{"formula": "rhombohedral LiAsTeO6", "sg": "R3", "xc": "r2SCAN+rVV10", "volume [Å3/atom]": 11.4}
{"formula": "monoclinic ZrTi5N5", "sg": "Cm", "xc": "DFT (r2SCAN)", "volume [Å3/atom]": 10.8}
{"formula": "trigonal Bi2MgO6", "sg": "P-31m", "xc": "hybrid DFT (HSE06)", "volume [Å3/atom]": 16.7}
{"formula": "orthorhombic Y2SnSb", "sg": "Cmcm", "xc": "DFT (r2SCAN)", "volume [Å3/atom]": 28.8}
{"formula": "triclinic Ta3Nb2O11BrF", "sg": "P1", "xc": "r2SCAN+D4", "volume [Å3/atom]": 15.9}
{"formula": "Al5Ta24Se49", "sg": "Pm", "xc": "r2SCAN+D4", "volume [Å3/atom]": 21.6}
{"formula": "HfN", "sg": "P63/mmc", "xc": "DFT (r2SCAN)", "volume [Å3/atom]": 11.8, "experimental value": "HfN (Fm-3m): volume 11.53 Å³/atom (diffraction)"}
{"formula": "Sr2Nb3Ru8Sn5", "sg": "I4/mmm", "xc": "r2SCAN+rVV10", "volume [Å3/atom]": 19.1}
{"formula": "rhombohedral Sr2Y2Cu5Al", "sg": "R3m", "xc": "DFT (r2SCAN)", "volume [Å3/atom]": 23.9}
{"formula": "rhombohedral RbHf4Zr2N7", "sg": "R-3m", "xc": "DFT (r2SCAN)", "volume [Å3/atom]": 12.9}
{"formula": "rhombohedral CsNaSn2O3", "sg": "R32", "xc": "DFT (r2SCAN)", "volume [Å3/atom]": 23.4}
{"formula": "cubic Th3Pd20Ge6", "sg": "Fm-3m", "xc": "DFT (r2SCAN)", "volume [Å3/atom]": 16.9}